DFT results

ScPd2Hg (space group Fm-3m) / DFT (r2SCAN) / volume 17 Å³/atom
CrO2 (chromium dioxide) (space group R-3m) / DFT (r2SCAN) / volume 11 Å³/atom; vs measured: CrO2 (P42/mnm): volume 9.50 Å³/atom (diffraction)